{"formula": "Cs2LiSbI6", "sg": "Fm-3m", "case": "+1.5% biaxial strain in the (001) plane", "xc": "HSE06@PBE", "calculated band gap [eV]": 2.2}
{"formula": "ordered W0.5Mo0.5SSe", "sg": "Pm, No. 6", "case": "(001) in-plane biaxial strain of -1.5%", "xc": "GFN1-xTB (tight binding)", "remark": "doubtful", "effective mass of electrons [m_e]": 0.79}
{"formula": "Re3S4Cl", "sg": "P-1", "case": "-3% biaxial strain in the (001) plane", "xc": "PET-OMAD-S+D3(BJ) (machine-learned potential)", "strain energy [meV per atom]": 18.09, "mean biaxial stress (tension positive) [GPa]": -5.697}
{"formula": "WGeSi", "sg": "Cm, No. 8", "xc": "PW91", "remark": "doubtful: it includes the strain energy of another functional's geometry", "E_f [eV per atom]": -0.1}
{"formula": "CoRhRuNb", "sg": "Pmmm, No. 47", "case": "(001) in-plane biaxial strain of +4.5%", "xc": "r²SCAN", "density of states N(E) averaged over approximately EF ± 0.2 eV [states/eV per atom]": 0.946, "Fermi velocity averaged over the Fermi surface [10⁵ m/s]": 3.731}
{"formula": "GaAlSb2", "sg": "R3m", "case": "-3% biaxial strain in the (0001) plane", "xc": "DFT-LDA", "average volume per atom [Å³/atom]": 27}
{"formula": "HfPbO4", "sg": "P-4m2", "xc": "GGA-PBE", "average volume per atom [Å³/atom]": 12}
{"formula": "SnS", "sg": "P63/mmc", "expt.": "SnS (Pnma): shear modulus = 14.5 GPa (ultrasonic pulse echo), Young's modulus = 39.6 GPa (ultrasonic pulse echo), Poisson's ratio = 0.251 (polycrystal, 97% dense, ultrasonic longitudinal and transverse speeds)", "xc": "r2SCAN+rVV10", "density of states N(E) averaged over approximately EF ± 0.2 eV [states/eV per atom]": 0.158, "Fermi velocity averaged over the Fermi surface [10⁵ m/s]": 5.892, "Hill shear modulus [GPa]": 22.74, "E_Hill [GPa]": 59.64, "relative energy vs. the Pnma polymorph [meV per atom]": 173.0, "Hill-averaged Poisson ratio": 0.311}